formula  space group  case  theory  remark  result  measured
(11-20) rhombohedral GaTlPAs surface  R3m, #160  film 8.3 angstroms in thickness  PBE+D3(BJ)  -  electron affinity 4.14 eV  -
rutile iridium(IV) oxide  -  -  RPBE  -  density of states within about 0.4 eV of the Fermi level 0.474 states/eV per atom  -
columbium carbide (NbC)  -  film with its surfaces parallel to the (001) planes, approximately 9 Å thick, with In on the outermost Nb sites  PBEsol  -  mean distance to the nearest neighbour 2.232 Å; height between the outermost atoms 7.347 Å; distance from a replaced site to the nearest atom of the rest of the film 2.240 Å  -
(110) cubic NiMoSi surface  F-43m, #216  film 5.9 angstroms in thickness  BLYP  -  calculated band gap 0.00 eV  -
hexagonal TaSSe  P63mc, #186  2D form, 2-layer-thick film  PBE+D3(BJ)  -  calculated band gap 0.00 eV  bulk TaSSe (phase not stated): band gap 0 eV (a metal, no gap)
monoclinic Zn3MgO4  Cm, #8  Cu_Mg (site 2 of 2), 1 in every 4 substituted  PBE  -  net spin moment of the cell 1 μB; largest spin moment on one atom 0.566 μB  -
monoclinic Al6NbTa  C2/m, #12  -  PBE  -  lattice constant a 9.427 Å; lattice constant b 3.857 Å; lattice constant c 7.713 Å; density 5.655 g/cm³; mean distance to the nearest neighbour 2.725 Å; β of the conventional cell 114.1 °  -
(110) tetragonal ZnMgO2 surface  P4/mmm, #123  film 4.2 angstroms in thickness  PBE+D4  -  ionization potential 4.53 eV  -
titanium(III) nitride (TiN)  -  -  LDA  -  formation energy -2.15 eV per atom  formation enthalpy -336.6 kJ/mol (face-centred cubic, 298 K)
orthorhombic osmium(IV) sulfide (OsS2)  Pnnm, #58  (100) slab, film 4.5 angstroms in thickness  PBEsol  -  work function 5.04 eV  -
AgP2BiSe6  -  Bi_Se^0 (3-fold site) in a sheet, 30-atom supercell  r2SCAN  -  calculated widest gap near the Fermi level 1.074 eV; calculated gap between filled and empty levels 0.000 eV  -
trigonal SnGeS3Se  P3m1, #156  -  r2SCAN+D3(BJ)  -  calculated gap between filled and empty levels 0.000 eV  -
rutile HfO2  P42/mnm  neutral Hf vacancy, 24-atom cell  r2SCAN  -  mean outward shift of the defect site's first shell of neighbours 0.167 Å; largest shift of a host atom 0.175 Å  -
orthorhombic PdS2  Pbca  sheet, 3 layers  rev-vdW-DF2  -  cleavage energy 0.43 J/m²  -
trigonal MoHfC  P3m1, #156  O_C, 1 in every 9 substituted  PBE  -  density of states within about 0.4 eV of the Fermi level 0.526 states/eV per atom  -
(11-20) trigonal CuNiCo surface  P3m1, #156  film 4.9 angstroms in thickness  RPBE  -  work function 3.99 eV  -
cubic TlCsF3  Fm-3m, #225  -  PBE  -  lattice constant a 9.750 Å; density 5.650 g/cm³; mean distance to the nearest neighbour 2.505 Å; mean distance from Cs to its 12 nearest neighbours 3.455 Å  a = 9.545 Å (synchrotron powder XRD)
SnSi5C6  P3m1  P substituting for C (site 6 of 6), 1 in 24  r2SCAN+D3(BJ)  doubtful  net spin moment of the cell 0.243 μB; largest spin moment on one atom 0.014 μB  -
monoclinic GaAlIn2O6  Cm, #8  -  B3LYP  -  calculated band gap 3.70 eV  -
tetragonal InZn3Se3S  P4/mmm, #123  -  PBEsol  doubtful: the cell and its end members may not have kept one structure  energy of mixing from In4Se3S and Zn4Se3S in the Pm-3m structure -10.12 meV/atom  -
triclinic ZnCd2MgTeS3  P1, #1  -  PET-OMat-S (machine-learned potential)  -  bulk modulus 50 GPa  -
TiRu2Cu  P4/mmm  (110) surface, 8.7 Å film  PW91  -  density of states within about 0.2 eV of the Fermi level 1.139 states/eV per atom  -
V2TaMoC4  C2/m  (010) surface, 4.5 Å film  PBEsol  -  mean distance to the nearest neighbour 2.046 Å; distance between the film's outermost nuclei 3.074 Å; shortest distance between two atoms 1.964 Å  -
(010) orthorhombic GeSnO4 surface  Cmmm, #65  film 10.0 angstroms in thickness  vdW-DF  -  ionization potential 7.20 eV  -
MoTiN2  -  film with its surfaces parallel to the (10-10) planes, approximately 7 Å thick, with P on the outermost N sites  PBEsol  -  work function 5.01 eV  -
W2Cr2P3N  P3m1  -  PET-OMat-S (machine-learned potential)  -  shear modulus (Hill average) 105.9 GPa; Young's modulus (Hill average) 265.8 GPa; elastic constant C11 275.3 GPa; elastic constant C12 85.15 GPa; elastic constant C13 143.2 GPa; elastic constant C33 382.5 GPa  -
Li2AgCd  F-43m  (110) surface, 6.9 Å film  PBEsol  doubtful  density of states within about 0.2 eV of the Fermi level 0.461 states/eV per atom  -
GaAlAsSb  R3m  neutral As-on-Ga antisite, under +0.8% of biaxial strain in the (0001) plane (on the ordered crystal's own axes), 28-atom cell, from the pure elements  r2SCAN  doubtful  formation energy 1.72 eV  -
orthorhombic SnGeSiN4  Imma, #74  Sb_Ge, 1 in every 4 substituted  LDA  -  calculated widest gap near the Fermi level 1.654 eV; calculated gap between filled and empty levels 0.000 eV  -
ScInN2  R-3m  (11-20) surface, 14.8 Å film  r2SCAN  -  electron affinity 3.49 eV  -
tetragonal Na2KSbS4  I-42m, #121  -  SevenNet-l3i5 (machine-learned potential)  doubtful: the cell and its end members may not have kept one structure  energy of mixing from Na3SbS4 and K3SbS4 in the I-43m structure -1.815 meV/atom  -
(11-20) rhombohedral AlInO3 surface  R3c, #161  film 7.8 angstroms in thickness  HSE06  -  electron affinity 4.36 eV  -